Crystal  Space group  Theory  Remark  Result  observed
PbSnTe2  R3m, rhombohedral  DFT-HSE06  without LO-TO splitting  highest Γ-point phonon frequency 139 cm^-1  Pb0.5Sn0.5Te (alloy, cubic rocksalt, Fm-3m): highest zone-centre phonon 29.04 cm⁻¹ (5 K, inelastic neutron scattering)
TaNb3As4  C2  PET-OMat-S (machine-learned potential)  -  GH 88.10 GPa; Young's modulus E in the Hill approximation 224.3 GPa; frequency of the highest optical mode at Γ in the computed cell 280.4 cm^-1; energy of mixing ΔE_mix (reference states: TaAs and NbAs, both in space group I41md) 1.258 meV/atom; ν (Hill average) 0.273; longitudinal wave velocity of the polycrystalline aggregate 5.649 km/s  -
CaZnGa3  I-4m2  HSE12  -  c33 143.9 GPa; c44 47.75 GPa; ν (Hill average) 0.207; longitudinal wave velocity of the polycrystalline aggregate 4.735 km/s; aggregate shear-wave velocity VS 2.879 km/s; ΘD (elastic) 351.9 K  -
NiO3Si  R-3, rhombohedral  DFT-PBEsol  -  E_f -1.89 eV atom⁻¹  -